Calculated properties

crystal & space group & lab value & functional & result \\
\hline
tetragonal copper zinc tin sulfide (Cu$_2$ZnSnS$_4$) & I$\bar{4}$ & - & DFT-r2SCAN & net magnetization 0.00 Bohr magnetons per atom \\
monoclinic BaSrMnO$_4$H & P2$_1$ & - & r2SCAN+rVV10 & theoretical smallest direct gap 1.02 eV \\
tetragonal MnLa$_2$P$_2$F$_2$ & P$\bar{4}$m2 & - & DFT-r2SCAN & theoretical E$_{gap}$ 0.72 eV \\
triclinic bismuth metasilicate (Bi$_2$SiO$_5$) & P$\bar{1}$ & - & DFT-r2SCAN & formation energy per atom -1.98 eV per atom \\
Gd2Hf3O9 & P1 & - & DFT-PBE & formation energy per atom -3.43 eV per atom \\
KNaY2Se4 & R-3m & - & r2SCAN+rVV10 & energy required to release solid Se 3.85 eV per atom; weight loss as selenium in the first decomposition step 9.5 % \\
triclinic ReMn$_2$CoO$_6$ & P$\bar{1}$ & - & r2SCAN+U & volume 11.6 Å3/atom \\
tetragonal Mn$_2$B$_6$O$_{11}$ & P4bm & - & r2SCAN+U & formation energy per atom -2.44 eV per atom \\
monoclinic diantimony tetroxide (SbO$_2$) & P2/c & Sb2O4 (phase not stated): formation enthalpy -907.5 kJ/mol (298 K) & r2SCAN+D3 & formation energy per atom -1.41 eV per atom \\
Ti2Nb3Re2Cu & P4/mmm & - & DFT-r2SCAN & net magnetization 0.09 Bohr magnetons per atom \\
rhombohedral TiMgN$_2$ & R$\bar{3}$m & - & DFT-PBE & shear elastic modulus 152.9 GPa; Young's modulus E 366 GPa \\
rhombohedral Cu$_3$AgS$_5$ & R3m & - & derived from the RPA on formation and cohesion (on PBEsol's orbitals) & ΔE$_f$ per S atom (RPA) -0.22 eV \\
cubic NiKCs$_2$F$_6$ & Fm$\bar{3}$m & - & DFT-r2SCAN & theoretical E$_{gap}$ 0.70 eV \\
chalcopyrite beryllium silicon nitride & - & BeSiN2 (Pna21): volume 8.36 Å³/atom (diffraction) & DFT-HSE06 & volume 8.3 Å3/atom \\
RaHfF6 & Fm-3m & - & DFT-PBEsol & formation energy per atom -3.81 eV per atom \\
EuHfZr2N4 & R-3m & - & DFT-r2SCAN & bulk modulus B 214 GPa \\
triclinic Mg$_2$AgF$_7$ & P$\bar{1}$ & - & DFT-r2SCAN & mass per unit volume 3.21 g/cm³; energy relative to competing phases 29 meV atom⁻¹; energy of cohesion 3.98 eV per atom \\
cubic thoria & - & density 9.86 g/cm³ (thorianite, cubic) & r2SCAN+U & mass per unit volume 9.98 g/cm³ \\
tetragonal sodium orthothiosilicate (Na$_4$SiS$_4$) & P$\bar{4}$2$_1$c & - & r2SCANh & formation energy per atom -1.28 eV per atom \\
orthorhombic NiRb$_2$O$_3$ & Cmcm & - & DFT-r2SCAN & mass per unit volume 3.92 g/cm³; energy of cohesion 3.65 eV per atom \\
cubic SnPbEu$_6$O$_2$ & Fm$\bar{3}$m & - & DFT-r2SCAN & volume 25.3 Å3/atom \\
tetragonal TaNaK$_2$Se$_6$ & P$\bar{4}$2m & - & DFT-r2SCAN & formation energy per atom -0.95 eV per atom \\
trigonal IrLaI & P$\bar{3}$m1 & - & HSE06+D3 & theoretical E$_{gap}$ 0.00 eV \\
orthorhombic Mn$_3$Rb$_2$Se$_4$ & Ibam & - & r2SCAN+rVV10 & mass per unit volume 4.44 g/cm³; energy relative to competing phases -74 meV atom⁻¹; energy of cohesion 3.74 eV per atom \\